{"compound": "ordered InP0.5As0.5", "space_group": "I-42d", "method": "PBE+D3(BJ)", "remark": "doubtful: it includes the strain energy of another functional's geometry", "E_f [eV/atom]": -0.19}
{"compound": "CuSbS2(100) slab", "space_group": "Pnma", "system": "slab thickness = 9.0 Å", "measured": "CuSbS2 (Pnma): band gap 1.5 eV (direct, p-type)", "method": "PBEsol", "calculated E_gap [eV]": 0.32}
{"compound": "WN", "space_group": "P3m1", "system": "neutral nitrogen vacancy, biaxially strained by +1% in the (0001) plane, supercell of 36 atoms, tungsten-rich", "method": "rev-vdW-DF2", "remark": "doubtful: it includes the strain energy of another functional's geometry", "formation energy [eV]": -0.66}
{"compound": "ordered Ga0.6Al0.4P", "space_group": "Cm", "method": "PBEsol", "hole eff. mass (directional harmonic avg.) [m0]": 0.258}
{"compound": "ordered Sn0.25Si0.75", "space_group": "P3m1", "method": "r²SCAN", "lattice parameter a [Å]": 4.027, "cell length c [Å]": 6.682}
{"compound": "lautite (CuAsS)", "measured": "formation enthalpy -64.11 kJ/mol (298 K, EMF with Cu+ solid electrolyte)", "method": "r²SCAN", "remark": "doubtful: it includes the strain energy of another functional's geometry", "E_f [eV/atom]": -0.25}
{"compound": "alpha-quartz SiO2(0001) slab", "system": "slab thickness = 11.0 Å", "measured": "SiO2 (phase not stated): electron affinity 0.9 eV", "method": "PBE", "conduction band minimum below the vacuum level [eV]": 4.72}
{"compound": "rhombohedral LaOF", "space_group": "R-3m", "method": "PBEsol", "calculated E_gap [eV]": 4.26}
{"compound": "Cu2Sb-type MnAlGe", "space_group": "P4/nmm", "measured": "ordered moment 1.7 μB (Cu2Sb type, for Mn, M(I) site)", "method": "PBEsol", "D(E) averaged from about 0.4 eV below to about 0.4 eV above EF [states/eV per atom]": 0.551, "spin polarization near EF [%]": -40.47, "largest local spin magnetic moment μ_spin [μ_B]": 1.748}
{"compound": "Hf2VRe3", "space_group": "P63/mmc", "method": "TPSS", "D(E) averaged from about 0.4 eV below to about 0.4 eV above EF [states/eV per atom]": 0.737}
{"compound": "ordered In0.5Ga0.5S", "space_group": "P-6m2", "system": "neutral indium vacancy, 32-atom cell, μi = μi(pure element)", "method": "PBE+D3(BJ)", "remark": "doubtful", "formation energy [eV]": 2.88}
{"compound": "PbGe9", "space_group": "Cm", "method": "PBEsol", "lattice parameter a [Å]": 7.094, "lattice parameter b [Å]": 4.097, "cell length c [Å]": 17.05, "D_calc [g/cm³]": 5.827, "mean NN distance [Å]": 2.483, "mean bond length at the Pb site for 4-fold coordination [Å]": 2.657}
{"compound": "FeNi3S4", "system": "ultrathin sheet", "method": "r²SCAN", "remark": "doubtful", "D(E) averaged from about 0.4 eV below to about 0.4 eV above EF [states/eV per atom]": 0.610, "largest local spin magnetic moment μ_spin [μ_B]": 2.743}
{"compound": "ordered Ge0.75Si0.25", "space_group": "R3m", "system": "aluminum substitutional on germanium (next to 4 Ge), 1 in every 21 substituted", "method": "PET-MAD-S 1.6 (machine-learned potential)", "substitutional energy [eV]": 0.02}
{"compound": "MgGeN2(11-20) slab", "space_group": "P3m1", "system": "slab thickness = 8.1 Å", "method": "PBE", "conduction band minimum below the vacuum level [eV]": 4.23}
{"compound": "PbSi2", "space_group": "P3m1", "method": "rev-vdW-DF2", "D(E) averaged from about 0.2 eV below to about 0.2 eV above EF [states/eV per atom]": 0.103}
{"compound": "Sn3Ge7", "space_group": "Cm", "method": "AM05", "D(E) averaged from about 0.4 eV below to about 0.4 eV above EF [states/eV per atom]": 0.108}
{"compound": "MgCuO2", "space_group": "Amm2", "method": "PBEsol", "E_f [eV/atom]": -1.61}
{"compound": "HfSi2", "space_group": "Fddd", "measured": "HfSi2 (Cmcm): volume 16.23 Å³/atom (diffraction)", "method": "PET-MAD-S 1.6 (machine-learned potential)", "V/N [Å³ per atom]": 16.0}
{"compound": "Cd2Zn8TeS5Se4", "space_group": "Pm", "method": "PET-OMat-S (machine-learned potential)", "shear sound speed (polycrystalline) [km/s]": 2.289, "Debye temperature from elastic wave velocities [K]": 265.6}
{"compound": "In4AlGa3P4As4", "space_group": "P1", "method": "PBEsol", "V/N [Å³ per atom]": 24.0}
{"compound": "L10 PdPt(101) slab", "system": "slab thickness = 4.6 Å", "method": "PBE", "calculated E_gap [eV]": 0.00}
{"compound": "Tl5InI6", "system": "ultrathin sheet", "method": "PBEsol", "remark": "doubtful", "conduction band minimum below the vacuum level [eV]": 2.70}
{"compound": "WSeTe", "space_group": "P-3m1", "system": "ultrathin sheet, 2 ML", "method": "HSE06@PBE", "valence band maximum below the vacuum level [eV]": 5.31}
{"compound": "AlBNP(11-20) slab", "space_group": "P3m1", "system": "slab thickness = 9.5 Å", "method": "HSE06@PBE", "calculated E_gap [eV]": 2.36}
{"compound": "InGaS3", "space_group": "Cc", "system": "(010) surface, 10.0 Å film", "method": "PBEsol", "surface energy [J/m²]": 0.65}
{"compound": "Sr2Au2PBi", "space_group": "Amm2", "method": "PET-OMat-S (machine-learned potential)", "V/N [Å³ per atom]": 27.5}
{"compound": "α-WP2(100) slab", "system": "slab thickness = 14.8 Å", "method": "RPBE", "D(E) averaged from about 0.2 eV below to about 0.2 eV above EF [states/eV per atom]": 0.416}
{"compound": "Ta2W2Mo(010) slab", "space_group": "Cm", "system": "slab thickness = 4.5 Å", "method": "PBEsol", "calculated E_gap [eV]": 0.00}
{"compound": "ordered Ga0.75Al0.25N(010) slab", "space_group": "Cm", "system": "slab thickness = 4.7 Å", "method": "PBE", "valence band maximum below the vacuum level [eV]": 5.46}
{"compound": "β-Si3N4(0001) slab", "system": "slab thickness = 7.3 Å", "method": "PBE", "valence band maximum below the vacuum level [eV]": 5.57}
{"compound": "YTh3P8", "space_group": "Pm", "system": "selenium substitutional on phosphorus (site 7 of 8), 1 in every 16 substituted", "method": "r²SCAN", "substitutional energy [eV]": -1.84}